DFT results

[LDA] B1 RbCl (001) surface, t_film = 10.0 Å: ionisation energy = 6.23 eV
[PBEsol] orthorhombic PtSi in Pnma, (001) surface, 6.0 Å film (remark: doubtful: it includes the strain energy of another functional's geometry): surface energy per unit area = 1.83 J m-2
[WC] orthorhombic CsK2RbN2O16Br2 in C222 (remark: doubtful: it includes the strain energy of another functional's geometry): formation energy per atom = -0.31 eV per atom
[LDA] rhombohedral MgZnSe2 (11-20) surface in R3m, t_film = 4.0 Å: ionisation energy = 6.26 eV
[r2SCAN] trigonal InGaAlP3 (11-20) surface in P3m1, t_film = 7.9 Å (remark: doubtful: it includes the strain energy of another functional's geometry): surface energy per unit area = 0.81 J m-2
[PBE] tetragonal LiLaTiO4 in P4/nmm: a-axis lattice constant = 3.766 Å, unit-cell edge length c = 12.35 Å, ρ = 4.885 g/cm^3, mean nearest-neighbour distance = 2.036 Å, shortest interatomic contact = 1.788 Å; vs experiment: a = 3.772, c = 12.083 Å (diffraction)
[r2SCAN] monoclinic Ag5HgSn2 in Pm, lead incorporated on the silver sublattice (PbAg) (site 5 of 5), Pb doping level: 20%: N(E) within ~0.4 eV of EF = 0.355 states/eV per atom
[LDA] cubic NiCu2 in Fm-3m: formation energy per atom = 0.50 eV per atom
[PBEsol] orthorhombic CoB (100) surface in Pnma, t_film = 10.2 Å: E_vac − EF = 4.42 eV
[r2SCAN] monoclinic SnSi5 in P21/m: mean atomic volume = 22.2 A^3/atom
[r2SCAN] orthorhombic TaWMo2P4 in Amm2, neutral tungsten-on-molybdenum antisite (WMo) (site 1 of 2), 24-atom cell, chemical potentials of the pure elements (remark: doubtful: it includes the strain energy of another functional's geometry): formation enthalpy = 0.48 eV
[PBEsol] orthorhombic TiTaAl4 (010) surface in Amm2, t_film = 5.8 Å: mean nearest-neighbour distance = 2.737 Å, distance between the top and bottom atomic planes of the slab = 4.109 Å, shortest interatomic contact = 2.673 Å